Calculations on the (100) surface of BaSrSi (Pnma) (16.8 Å film) with r²SCAN+SOC yield an electron affinity of 1.5 eV.
With HSE06, we obtain for the (010) surface of BaSbAs (P21/m) (4.3 Å film) a work function of 3.9 eV.
Calculations on ordered Na0.75Li0.25PoSeS (C222, orthorhombic) with PBEsol yield an energy of formation of -0.5 eV per atom.
Calculations on the (110) surface of HfPd2Au (P4/mmm) (7.3 Å film) with TM (remark: doubtful: it includes the strain energy of another functional's geometry) yield a surface energy of 1.7 J/m².
With HSE06, we obtain for SnCaTeO6 (P312, trigonal) a lattice constant a of 5.271 Å, a lattice constant c of 5.039 Å, a density of 5.237 g/cm³, a mean distance to the nearest neighbour of 1.995 Å and a shortest distance between two atoms of 1.925 Å.
Calculations on AuYGe (Cmcm, orthorhombic) with r2SCAN yield a density of states within about 0.4 eV of the Fermi level of 0.367 states/eV per atom.
Calculations on a neutral Hf-site vacancy (V(Hf)) (8-fold site) in NiHf2Si2 (C2/m, monoclinic) (vs. pure elements, 30 atoms/cell) with PET-OMat-S (machine-learned potential) yield a defect formation energy of 3.9 eV.
Calculations on ordered Ba0.5Ca0.5FeO3 (P4/mmm, tetragonal) with r2SCAN yield a density of states within about 0.4 eV of the Fermi level of 0.172 states/eV per atom, a spin polarisation near the Fermi level of 16.37 % and a largest spin moment on one atom of 3.276 μB.
As measured, undoped VLuO4 (I41/amd) has a band gap of 3.87 eV (luminescence excitation spectra). Calculations on a La-on-Lu substitution (La(Lu)) in zircon-type VLuO4 (1/6 substitution) with DD-RSH-CAM yield a calculated widest gap near the Fermi level of 6.022 eV and a calculated gap between filled and empty levels of 6.022 eV.
With HSEsol, we obtain for AlGaSe3 (C2/m, monoclinic) a calculated band gap of 2.1 eV.
Calculations on Ga substituting for B in BaSrPt8B2 (P6/mmm) (1 in 6) with HISS yield a density of states within about 0.4 eV of the Fermi level of 0.341 states/eV per atom.
Calculations on CuRhSe4 (P2/m, monoclinic) with r2SCAN yield a shortest distance between two atoms of 2.373 Å.
With HSE06, we obtain for Cu substituting for Rh (site 1 of 2) in Ti6Rh7Al16 (Fm-3m) (1 in 7) a density of states within about 0.4 eV of the Fermi level of 0.305 states/eV per atom.
Calculations on Mg4Ba4AsP3O2 (Amm2, orthorhombic) with PBEsol yield an energy of mixing from Ba2Mg2As2O and Ba2Mg2P2O in the I4/mmm structure of 2.029 meV/atom.
Calculations on the (11-20) surface plane of Cu2Co5 (R-3m, rhombohedral) (4.9 Å thick) with MEAM (force field) yield a surface energy of 1.9 J/m².
With HSE06, we obtain for ZrHf2Mg (P4mm, tetragonal) a density of states within about 0.4 eV of the Fermi level of 0.780 states/eV per atom.
With MACE-MPA-0 (machine-learned potential), we obtain for SnAg2BaTe2SSe (P1, triclinic) a bulk modulus of 22 GPa.
With HISS, we obtain for neutral antisite Pt on the Te sublattice (Pt(Te)) in PtSc6Te2 (P31m, trigonal) (cell size N_atoms = 27) a density of states within about 0.4 eV of the Fermi level of 0.768 states/eV per atom.
With PBEsol, we obtain for HfScN2 (P4/mmm, tetragonal) a volume of 11 Å³ per atom.
With r2SCAN, we obtain for the (010) surface plane of CoZr2Si (Pmc21, orthorhombic) (5.3 Å thick) a mean distance to the nearest neighbour of 2.378 Å, a distance between the film's outermost nuclei of 3.604 Å and a shortest distance between two atoms of 2.235 Å.
Measurements on TaN (B35 type, P6/mmm) find a formation enthalpy of -59 kcal/mol (298 K). Calculations on TaN (I41md, tetragonal) with PET-MAD-S 1.6 (machine-learned potential) yield an energy of formation of -1.3 eV per atom.
With r²SCAN+rVV10, we obtain for a Cu-on-Rh substitution (Cu(Rh)) in Ga3Rh2Sr2 (C2/m, monoclinic) (1/8 substitution) (remark: doubtful: the cells may differ in a second way, such as a distortion that only some of them made, so their differences needn't come from the stated change) a density of states within about 0.4 eV of the Fermi level of 0.401 states/eV per atom.
Calculations on a neutral Ta-site vacancy (V(Ta)) (next to 3 S and 3 Se) in MoTaSSe3 (P3m1, trigonal) (vs. pure elements, 48 atoms/cell) with r²SCAN+D3(BJ) yield a defect formation energy of 4.4 eV.
Calculations on the (110) surface plane of Ga3N2P (Cmc21, orthorhombic) (10.2 Å thick) with HISS yield a calculated band gap of 3.2 eV.
With r2SCAN, we obtain for the (110) surface plane of ZnAuYLa (P4mm, tetragonal) (10.2 Å thick) a mean distance to the nearest neighbour of 2.997 Å, a distance between the film's outermost nuclei of 7.849 Å and a shortest distance between two atoms of 2.888 Å.
Calculations on Ti substituting for Sn in CaLa2SnN (P2/m) (1 in 6) with r2SCAN yield a density of states within about 0.4 eV of the Fermi level of 0.441 states/eV per atom, a spin polarisation near the Fermi level of -16.56 %, a net spin moment of the cell of 5.553 μB and a largest spin moment on one atom of 2.678 μB.
With r2SCAN, we obtain for Rh8Y3Mg (Cm, monoclinic) a lattice constant a of 9.120 Å, a lattice constant b of 5.265 Å and a lattice constant c of 9.110 Å.
Calculations on the (11-20) surface plane of HgSbP (P3m1, trigonal) (9.6 Å thick) with HSE06 yield an electron affinity of 4.0 eV.
Calculations on a Bi-on-Te substitution (Bi(Te)) (site 4 of 4) in SnHfS2Te2 (P3m1, trigonal) (1/12 substitution) with r²SCAN+D3(BJ) yield a density of states within about 0.4 eV of the Fermi level of 0.308 states/eV per atom.
Calculations on GaMg2PN4 (Pmn21, orthorhombic) with LDA yield a mean electron mass of 0.33 electron masses.
Calculations on Hf2TiNi4Si4 (Immm) with optB88-vdW yield a density of states within about 0.4 eV of the Fermi level of 0.426 states/eV per atom.
Calculations on the (100) surface plane of Eu2CN2Cl2 (C2/m, monoclinic) (4.7 Å thick) with PBEsol yield a surface energy of 0.6 J/m².